DFT results

PbZnSSe (P3m1) / GGA-PBEsol / crystallographic density Dx 5.795 g/cm³ / mean nearest-neighbour (NN) spacing 2.485 Å / lattice parameter a 4.027 Å / cell length c 7.828 Å / Zn-site bond length averaged over the 4 nearest neighbours 2.426 Å
ZnPbTe2 (P63mc) / rVV10 / crystallographic density Dx 6.390 g/cm³ / mean nearest-neighbour (NN) spacing 2.803 Å / lattice parameter a 4.400 Å / cell length c 16.36 Å / average Te-site bond length (first coordination sphere) 2.709 Å
TaNbCSi (R3m) / r²SCAN / crystallographic density Dx 9.227 g/cm³ / mean nearest-neighbour (NN) spacing 2.319 Å / lattice parameter a 3.170 Å / cell length c 19.48 Å / Nb-site bond length averaged over the 3 nearest neighbours 2.190 Å
ordered Zr0.5Hf0.5O2 (C2/m) / GGA-PBEsol / crystallographic density Dx 6.570 g/cm³ / mean nearest-neighbour (NN) spacing 2.058 Å / lattice parameter a 11.31 Å / b 3.991 Å / cell length c 7.983 Å / conventional unit cell angle β 110.6 °
TiWRe2Te8 (Pm) / PBE+D3(BJ) / crystallographic density Dx 9.386 g/cm³ / mean nearest-neighbour (NN) spacing 2.707 Å / lattice parameter a 6.318 Å / b 3.437 Å / cell length c 13.28 Å / conventional unit cell angle β 94.54 °
Ga3Al2Sb3As2 (R3m) / DFT-LDA / crystallographic density Dx 5.012 g/cm³ / mean nearest-neighbour (NN) spacing 2.525 Å / lattice parameter a 4.179 Å / cell length c 51.15 Å / Sb-site bond length averaged over the 4 nearest neighbours 2.601 Å
6H-germanium carbide, initial symmetry P63mc / PBE+D3(BJ) / crystallographic density Dx 5.881 g/cm³ / mean nearest-neighbour (NN) spacing 1.979 Å / lattice parameter a 3.230 Å / cell length c 15.87 Å / minimum distance from Ge to any other atom 1.978 Å
boron monophosphide (P63/mmc) / rev-vdW-DF2 / crystallographic density Dx 2.169 g/cm³ / mean nearest-neighbour (NN) spacing 1.856 Å / lattice parameter a 3.215 Å / cell length c 7.148 Å / P-site bond length averaged over the 3 nearest neighbours 1.856 Å; vs observed: BP (cubic, F-43m): density 2.97 g/cm³
NiMn3C (P4/mmm) / GGA-PBEsol (remark: doubtful) / crystallographic density Dx 7.446 g/cm³ / mean nearest-neighbour (NN) spacing 2.025 Å / lattice parameter a 3.756 Å / cell length c 3.724 Å / C-site bond length averaged over the 6 nearest neighbours 1.873 Å
antifluorite dirubidium telluride (Fm-3m) / GGA-PBEsol / crystallographic density Dx 3.300 g/cm³ / mean nearest-neighbour (NN) spacing 3.654 Å / lattice parameter a 8.439 Å / Te-site bond length averaged over the 8 nearest neighbours 3.654 Å; vs observed: a = 8.49 Å (powder); Rb2Te (phase not stated): density 3.62 g/cm³ (pycnometric)
ordered Cd0.5Zn0.5SnO2 (P4mm) / PBE+D3(BJ) / crystallographic density Dx 6.502 g/cm³ / mean nearest-neighbour (NN) spacing 2.159 Å / lattice parameter a 3.953 Å / cell length c 7.830 Å / Cd-site bond length averaged over the 4 nearest neighbours 2.235 Å
InPN2 (P3m1) / GGA-PBEsol / crystallographic density Dx 5.022 g/cm³ / mean nearest-neighbour (NN) spacing 1.803 Å / lattice parameter a 2.979 Å / cell length c 7.478 Å / average P-site bond length (first coordination sphere) 1.547 Å
TlAuO2 (P4mm) / rev-vdW-DF2 / crystallographic density Dx 11.63 g/cm³ / lattice parameter a 4.217 Å / cell length c 3.478 Å / Tl-site bond length averaged over the 4 nearest neighbours 2.579 Å
chalcopyrite cadmium tin diarsenide / GGA-PBEsol / crystallographic density Dx 5.638 g/cm³ / mean nearest-neighbour (NN) spacing 2.629 Å / lattice parameter a 6.112 Å / cell length c 12.01 Å / Sn-site bond length averaged over the 4 nearest neighbours 2.626 Å; vs observed: density 5.71 g/cm³ (chalcopyrite, 298 K), a = 6.092 Å (chalcopyrite, X-ray diffraction)
In3GaO6 (R32) / GGA-PBE / crystallographic density Dx 6.814 g/cm³ / mean nearest-neighbour (NN) spacing 2.103 Å / lattice parameter a 5.455 Å / cell length c 28.95 Å
GaV4O8 (F-43m) / r²SCAN / crystallographic density Dx 5.096 g/cm³ / mean nearest-neighbour (NN) spacing 1.889 Å / lattice parameter a 8.058 Å / average O-site bond length (first coordination sphere) 1.971 Å